DFT results

Measurements on PtAl2 (Fm-3m) find a volume of 17.20 Å³/atom (diffraction).
Task: estimate the SevenNet-0 (machine-learned potential) result for fluorite-type PtAl2 (Fm-3m, no. 225).
Answer: average volume per atom 18 Å^3/atom

Q: What does DFT (r2SCAN) give for rhombohedral Ti2NiAl3 (R-3m, no. 166)?
A: The average volume per atom is 15 Å^3/atom.

Task: estimate the r2SCAN+D3(BJ)-ATM result for In3Al2AsN2P2 (Cm).
Answer: average volume per atom 19 Å^3/atom

Q: What does HISS give for tetragonal Nb2Ni4Al3Ge3 (I4/mmm, no. 139) (at p = 20 GPa)?
A: The average volume per atom is 12 Å^3/atom.

Q: What does r2SCAN+D3(BJ) give for Ge3S4Se2 (C2/m)?
A: The average volume per atom is 21 Å^3/atom.

Task: estimate the hybrid DFT (HSE06) result for rhombohedral V2S3 (R-3c, no. 167).
Answer: average volume per atom 15 Å^3/atom

Task: estimate the DFT (LDA) result for Ba2ZnTeO6 (Fm-3m).
Answer: average volume per atom 13 Å^3/atom

Q: What does r2SCAN+rVV10 give for monoclinic CdSnBr4 (C2/m, no. 12)?
A: The average volume per atom is 31 Å^3/atom.

Q: What does HSE12s give for rhombohedral In3Al4P4As3 (R3m, no. 160)?
A: The average volume per atom is 24 Å^3/atom.

Task: estimate the MACE-MPA-0 (machine-learned potential) result for monoclinic Mg2B3 (C2/m, no. 12).
Answer: average volume per atom 13 Å^3/atom

Q: What does PBEsol+D3(BJ) give for NaAg4I5 (I4/mmm)?
A: The average volume per atom is 27 Å^3/atom.

Q: What does HSEsol give for tetragonal AgCu8 (I4/mmm, no. 139) (+0.8% equibiaxial strain in (001))?
A: The average volume per atom is 12 Å^3/atom.

Q: What does r2SCAN+SOC give for tetragonal ScPt6Al (P4/mmm, no. 123)?
A: The average volume per atom is 15 Å^3/atom.

Q: What does SevenNet-0 (machine-learned potential) give for Ag8Ge (I4/mmm)?
A: The average volume per atom is 18 Å^3/atom.

Task: estimate the DFT-PBEsol result for tetragonal Ca3Hg2Ga (P4/mmm, no. 123).
Answer: average volume per atom 25 Å^3/atom

Q: What does DFT (r2SCAN) give for tetragonal YPdMgGe2 (I-4m2, no. 119)?
A: The average volume per atom is 19 Å^3/atom.

Task: estimate the HSE12 result for orthorhombic Sn4Se3Te (Cmmm, no. 65).
Answer: average volume per atom 29 Å^3/atom

Measurements on unstrained GeSe (Pnma) find a volume of 22.91 Å³/atom (diffraction).
Q: What does r2SCAN+rVV10 give for orthorhombic GeSe (uniaxially strained by -0.5% along [010])?
A: The average volume per atom is 24 Å^3/atom.

Q: What does DFT (LDA) give for monoclinic Mo3SSe4Te (Cm, no. 8) (-2.4% equibiaxial strain in (100))?
A: The average volume per atom is 20 Å^3/atom.

Q: What does PET-OMAD-S (machine-learned potential) give for GaAl3AsSb3 (P3m1) (+2.4% uniaxial strain along [0001])?
A: The average volume per atom is 28 Å^3/atom.

Task: estimate the TPSS result for trigonal CaSn2Te3 (P-3m1, no. 164).
Answer: average volume per atom 33 Å^3/atom

Task: estimate the MACE-MPA-0 (machine-learned potential) result for MgLaNi2P2 (P-3m1).
Answer: average volume per atom 16 Å^3/atom

Task: estimate the DFT (r2SCAN) result for orthorhombic BaPb3Te4 (Cmmm, no. 65).
Answer: average volume per atom 37 Å^3/atom

Q: What does WC give for trigonal CsRbBr2 (P-3m1, no. 164) ((2+2) SL)?
A: The average volume per atom is 43 Å^3/atom.

Task: estimate the hybrid DFT (HSE06) result for Cd3STe2 (Imm2) (-2% biaxial strain in the (001) plane).
Answer: average volume per atom 31 Å^3/atom

Task: estimate the SevenNet-0 (machine-learned potential) result for tetragonal CoNi2 (I4/mmm, no. 139) (-1% equibiaxial strain in (001)).
Answer: average volume per atom 11 Å^3/atom

Q: What does hybrid DFT (HSE06) give for vacancy-ordered double perovskite Cs2ZrBr6?
A: The average volume per atom is 38 Å^3/atom.

When unstrained ZnTe (P63mc) is measured, the volume is 27.59 Å³/atom (diffraction).
Q: What does DFT (r2SCAN) give for wurtzite ZnTe (P63mc, no. 186) (-1.2% equibiaxial strain in (10-10))?
A: The average volume per atom is 28 Å^3/atom.

Q: What does PET-OMat-S (machine-learned potential) give for PbSi3Ge8 (P1)?
A: The average volume per atom is 24 Å^3/atom.

Q: What does OFR2 give for orthorhombic HgSnBiAs (I212121, no. 24)?
A: The average volume per atom is 32 Å^3/atom.

Task: estimate the r2SCAN+D3(BJ) result for tetragonal La2SbSe (P4/mmm, no. 123).
Answer: average volume per atom 31 Å^3/atom

Task: estimate the MACE-MPA-0 (machine-learned potential) result for monoclinic Hf4NbMoC6 (C2/m, no. 12).
Answer: average volume per atom 12 Å^3/atom